WC predicts that rubidium magnesium antimonide (RbMg$_{4}$Sb$_{3}$) in P4/mmm, tetragonal (at 2 GPa) has a calculated E$_{g}$ (direct) of 0.886 eV.

LAK predicts that intermetallic Ti$_{4}$CoCu$_{3}$ in P4mm, tetragonal has a density of states within about 0.2 eV of the Fermi energy of 0.739 states/eV per atom.

TASK gives Ge$_{2}$Si in P$\bar{3}$m1, trigonal (-1.5% biaxial strain in the (0001) plane) a calculated E$_{g}$ (direct) of 1.173 eV.

DFT-HSE06 predicts that KBr2 in C2/m (+4.5% biaxial strain in the (100) plane) (remark: without LO-TO splitting) has a top zone-centre optical mode of 197 1/cm.

optB88-vdW predicts that Ge$_{6}$SiC in Pm, monoclinic has a density of states within about 0.4 eV of the Fermi energy of 0.146 states/eV per atom.

PBEsol+D3(BJ) predicts that KMg$_{4}$SbBi$_{2}$ in P4/mmm, tetragonal (+1.6% uniaxial strain along [001]) has a calculated E$_{g}$ (direct) of 0.604 eV.

DFT-HSE06 predicts that Zn$_{2}$Cd$_{3}$Se$_{4}$Te in Cm, monoclinic (at 6 GPa) has a cell volume per atom of 25.2 Å^3/atom.

Measurements on unstrained AlN (P63mc) find a volume of 10.43 Å³/atom (diffraction). DFT-r2SCAN gives wurtzite AlN (-2.4% biaxial strain in the (10-10) plane) a cell volume per atom of 10.0 Å^3/atom.